Computed values

1. VTaN₂ [#187], -1% biaxial strain in the (0001) plane: LDA density of states within about 0.2 eV of the Fermi level 0.092 states/eV per atom
2. Ga₄SnSe₇ [#7], -1% uniaxial strain along [001]: r2SCAN (remark: doubtful) hole mass (harmonic mean over directions) 1.774 m_e
3. WVS₃Te [#156], on the lattice of TaWS3Te: PBE density of states within about 0.2 eV of the Fermi level 0.363 states/eV per atom, spin polarisation near the Fermi level -59.51 %, largest spin moment on one atom 0.980 μB
4. Sc₂AlLaO₆ [#164]: LDA computed band gap 3.0 eV
5. vanadium disulfide (VS₂), nanosheet, +3% uniaxial strain in its plane, at right angles to a shortest lattice vector, other dimensions held: RPBE computed band gap 0.0 eV
6. NbTaSe₅ [#107], at 2 GPa: MACE-MPA-0 (machine-learned potential) volume 38 Å³ per atom
7. InGa3P4 [R3m], +2.4% uniaxial strain along [1-100]: RPBE hole mass (harmonic mean over directions) 0.209 m_e
8. brookite titania [#61]: Buckingham (force field) volume 11 Å³ per atom [experiment: volume = 10.72 Å³/atom (diffraction)]
9. SnCsBrCl₂ perovskite [#123]: PET-MAD-S 1.6 (machine-learned potential) bulk modulus 24 GPa
10. In2AlN3 [P3m1]: GW (G0W0 from LDA) computed smallest direct gap 0.938 eV
11. RuVO₄ [#65], +1.2% uniaxial strain along [001]: PBE density of states at the Fermi level 0.679 states/eV per atom, energy relative to the unstrained cell 1.167 meV/atom, uniaxial stress, positive in tension 2.631 GPa
12. ZrSn3S4Se4 [P3m1], +1.2% biaxial strain in the (0001) plane: PET-MAD-S 1.6+D3(BJ) (machine-learned potential) volume 25 Å³ per atom
13. VNbTaN₃ [#187], P-6m2 order with 14% unlike pairs: PET-OMat-S (machine-learned potential) transverse speed of sound in a polycrystal 4.630 km/s, elastic Debye temperature 702.2 K
14. 2H-SiC [P63mc], -0.5% uniaxial strain along [11-20]: GFN1-xTB (tight binding) lowest optical phonon at the zone centre (negative if imaginary) 232.9 cm⁻¹
15. WHfO₄ [#123]: PBE elastic Debye temperature 478.1 K
16. Cu4OS [P-43m], -2% uniaxial strain along [111]: PET-OMAD-S+D3(BJ) (machine-learned potential) energy relative to the unstrained cell -0.691 meV/atom, uniaxial stress, positive in tension 0.686 GPa